Computed values

rhombohedral Cl6 Sn1 Zn1 (R-3) by PET-MAD-S 1.6+D3(BJ) (machine-learned potential) (remark: without LO-TO splitting) => maximum zone-center phonon frequency (no LO-TO splitting) 313 cm⁻¹
NaSe (Cmce) by DFT-r2SCAN (remark: doubtful: it relaxed to a cell whose proportions differ from the given one's by over 8%; without LO-TO splitting) => maximum zone-center phonon frequency (no LO-TO splitting) 248 cm⁻¹
TiNbAu (P4/nmm), +2.4% uniaxial strain along [100] by DFT-PBEsol (remark: without LO-TO splitting) => maximum zone-center phonon frequency (no LO-TO splitting) 246 cm⁻¹
zinc-blende mercuric telluride, -1.2% equibiaxial strain in (001) by Stillinger-Weber (force field) (remark: without LO-TO splitting) => maximum zone-center phonon frequency (no LO-TO splitting) 172 cm⁻¹; vs expt.: HgTe (zinc blende, F-43m): highest zone-centre phonon = 116 cm⁻¹ (film, 1.5 K, resonant Raman scattering)
orthorhombic Al1 As2 B1 (Pmm2), -3% equibiaxial strain in (001) by PET-OMat-S+D3(BJ) (machine-learned potential) (remark: without LO-TO splitting) => maximum zone-center phonon frequency (no LO-TO splitting) 654 cm⁻¹
tetragonal Co2 Ga1 Y3 (P4/mmm) by DFT-HSE06 (remark: without LO-TO splitting) => maximum zone-center phonon frequency (no LO-TO splitting) 184 cm⁻¹
K2HfCl2I4 (C2/m), +1.2% uniaxial strain along [001] by DFT-r2SCAN (remark: without LO-TO splitting) => maximum zone-center phonon frequency (no LO-TO splitting) 296 cm⁻¹
trigonal Cs1 I6 In1 Sr1 (P312) by PET-MAD-S 1.6 (machine-learned potential) (remark: without LO-TO splitting) => maximum zone-center phonon frequency (no LO-TO splitting) 147 cm⁻¹
IrNiCu2Al4 (Pmmm) by DFT-PBEsol (remark: without LO-TO splitting) => maximum zone-center phonon frequency (no LO-TO splitting) 403 cm⁻¹
2H-tin(IV) sulfide, -0.8% equibiaxial strain in (10-10) by HSE06+D3 (remark: without LO-TO splitting) => maximum zone-center phonon frequency (no LO-TO splitting) 355 cm⁻¹; vs expt.: unstrained SnS2 (P-3m1): highest zone-centre phonon = 339 cm⁻¹ (single crystal, room-temperature far-infrared reflectivity)
monoclinic Ba2 Bi2 O2 S3 (C2/m), -1.5% equibiaxial strain in (100) by DFT-r2SCAN (remark: without LO-TO splitting) => maximum zone-center phonon frequency (no LO-TO splitting) 572 cm⁻¹
tetragonal B3 C1 Pt8 (P4/mmm) by DFT-r2SCAN (remark: without LO-TO splitting) => maximum zone-center phonon frequency (no LO-TO splitting) 473 cm⁻¹
stannite-type CCdTS, pressure: 6 GPa by PET-MAD-S 1.6 (machine-learned potential) (remark: without LO-TO splitting) => maximum zone-center phonon frequency (no LO-TO splitting) 372 cm⁻¹
monoclinic In1 S6 Sc3 Tl2 (C2/m) by DFT-PBEsol (remark: without LO-TO splitting) => maximum zone-center phonon frequency (no LO-TO splitting) 312 cm⁻¹
monoclinic Al1 Ga1 In1 Sb4 Y1 (Pm) by DFT-r2SCAN (remark: without LO-TO splitting) => maximum zone-center phonon frequency (no LO-TO splitting) 303 cm⁻¹
tetragonal Ir2 Ti1 Y1 (P4/mmm) by DFT-PBEsol (remark: without LO-TO splitting) => maximum zone-center phonon frequency (no LO-TO splitting) 308 cm⁻¹